Calculated properties

Within r2SCAN, tetragonal ordered ZnSe0.8Te0.2 [I4/mmm] is found to have a reflectance at 589 nm of 31.48 %, a refractive index at 589 nm of 3.526, an extinction coefficient at 589 nm of 0.317, a refractive index at 193 nm of 1.300 and an extinction coefficient at 193 nm of 2.151.
Measurements on CsNO2 (Pm-3m) find a formation enthalpy of -85 kcal/mol, or -0.921 eV/atom (298 K). trigonal cesium nitrite (CsNO2) [P3_121] was studied in PBEsol, where its formation energy equals -1.03 eV per atom.
Within mBJ, H6InGaN2F6 [Cm] (-1% biaxial strain in the (001) plane) (remark: doubtful) is found to have a hole mass (harmonic mean over directions) of 4.746 m_e.
Within HSE06, monoclinic Ag2CuNbS3Te [Cm] (Cm ordering, 67% unlike pairs) is found to have a volume of 27.0 Å³ per atom.
When BaCuSeF (P4/nmm) is measured, the band gap is 3.0 eV (optical measurement). BaCuSeF [P4/nmm] was studied in GW (G0W0@HSE06), where its calculated band gap equals 2.85 eV.
Within HSE06, cubic CoGaRuZr [F-43m] (remark: doubtful: it includes the strain energy of another functional's geometry) is found to have a formation energy of -0.58 eV per atom.
Within r2SCAN, tetragonal Fe5Mn2Pt [P4mm] (remark: doubtful: the cell isn't fully relaxed) is found to have a magnetic moment of 2.59 μB per atom.
orthorhombic Mo13V3 [Amm2] was studied in PBEsol, where its lowest optical phonon at the zone centre (negative if imaginary) equals 118.2 cm⁻¹.
Within SCAN+rVV10, MoVTe4 [P-3m1] (+2% biaxial strain in the (0001) plane, other dimensions held) is found to have a density of states within about 0.4 eV of the Fermi level of 0.225 states/eV per atom, a spin polarisation near the Fermi level of 44.02 % and a largest spin moment on one atom of 1.388 μB.
FeNi2 [P-3m1] was studied in MACE-MPA-0 (machine-learned potential) (remark: without LO-TO splitting), where its highest zone-center phonon equals 260 cm⁻¹.
KTlC2O6 [R-3] was studied in r2SCAN, where its lattice constant a equals 5.041 Å, its lattice constant c equals 18.94 Å, its density equals 4.345 g/cm³ and its mean distance to the nearest neighbour equals 1.530 Å.
tetragonal Ga3Zn [P4/mmm] (+1.5% uniaxial deformation along [110]) was studied in r2SCAN, where its volume equals 17.0 Å³ per atom.
rhombohedral ordered Sn0.5Ge1.5Pb5 [R3m] was studied in HSE06 (remark: doubtful: it includes the strain energy of another functional's geometry), where its formation energy equals 0.26 eV per atom.
Within r2SCAN-L, hexagonal nickel disulfide (NiS2) [P6_3mc] (-2.4% uniaxial deformation along [11-20]) is found to have a density of states within about 0.2 eV of the Fermi level of 0.319 states/eV per atom.
tetragonal Si2Ti2V [P4/mbm] was studied in r2SCAN, where its density of states within about 0.2 eV of the Fermi level equals 0.496 states/eV per atom.
trigonal CaF6NaSc [P3] (with the lattice vectors of NaCaYF6) was studied in r2SCAN+rVV10, where its calculated smallest direct gap equals 6.710 eV.
Within PET-OMat-S (machine-learned potential), orthorhombic GaP3Sb2 [Immm] is found to have a volume of 20.5 Å³ per atom.
ZrSi3CGe3 [P3m1] was studied in PET-OMAD-S (machine-learned potential), where its bulk modulus equals 93 GPa.
Within evGW0@r2SCAN, monoclinic C14H24Si2 [C2/m] is found to have a calculated band gap of 7.74 eV.
Within rVV10, triclinic C6H6Ga2F2O4 [P-1] (remark: doubtful) is found to have a hole mass (harmonic mean over directions) of 1.953 m_e.
cubic InPd2Zn [Fm-3m] was studied in PBEsol, where its elastic constant C44 equals 62.52 GPa and its Poisson's ratio (Hill average) equals 0.430.
Within B3LYP, orthorhombic ordered Cd0.2Hg0.6Mg0.2Se [Imm2] (at 1.5 GPa) is found to have a calculated band gap of 1.01 eV.
tetragonal CoSn4 [P4/nbm] (-0.5% (001) biaxial strain) was studied in HSE06 (remark: doubtful), where its density of states within about 0.2 eV of the Fermi level equals 0.233 states/eV per atom.
Within PBEsol, orthorhombic Fe3Ir2Ni6Pd [Pmm2] is found to have a lattice constant a of 3.587 Å, a lattice constant b of 3.615 Å, a lattice constant c of 10.82 Å, a density of 11.96 g/cm³, a mean distance to the nearest neighbour of 2.512 Å and a shortest distance from Ni to its first shell of neighbours of 2.450 Å.
In the lab, O4SbTa (stibiotantalite, Pna21) shows a density of 7.583 g/cm³ (synthetic, calculated from X-ray cell). orthorhombic O4SbTa [Cmc2_1] was studied in r2SCAN, where its density equals 7.368 g/cm³, its mean distance to the nearest neighbour equals 1.991 Å, its lattice constant a equals 3.897 Å, its lattice constant b equals 15.26 Å, its lattice constant c equals 5.559 Å and its mean distance from the Sb site to its 6 nearest neighbours equals 2.333 Å.
monoclinic ordered Cd2Sn0.5Si0.5O4 [P2/m] (at 4.5 GPa) was studied in PBEsol, where its calculated smallest direct gap equals 0.843 eV.
tetragonal NbO4V [P-4m2] was studied in r2SCAN, where its calculated band gap equals 0.00 eV.
cubic CuRuScSn [F-43m] (with the lattice vectors of ScCoCuSn) was studied in HSE12s, where its density of states within about 0.2 eV of the Fermi level equals 0.492 states/eV per atom and its mean Fermi velocity equals 6.059 10⁵ m/s.
Within r2SCAN, tetragonal F7K3Mg2 [I4/mmm] (-1% (001) biaxial strain) is found to have an electron effective mass of 0.62 electron masses.
Within r2SCAN, cubic CoCu4Ti [F-43m] (with the lattice vectors of ZrCoCu4) (remark: doubtful) is found to have a magnetic moment of 0.11 μB per atom.
Within rVV10, tetragonal Cu3Pd5 [P4/mmm] (shear strain of +0.75% between the [100] and [001] directions) is found to have a density of states within about 0.2 eV of the Fermi level of 1.093 states/eV per atom.
Within PET-OMat-S (machine-learned potential), B2Al2NP3 [P3m1] (-0.5% uniaxial strain along [11-20]) is found to have an energy relative to the unstrained cell of 0.226 meV/atom and a uniaxial stress, positive in tension of -1.064 GPa.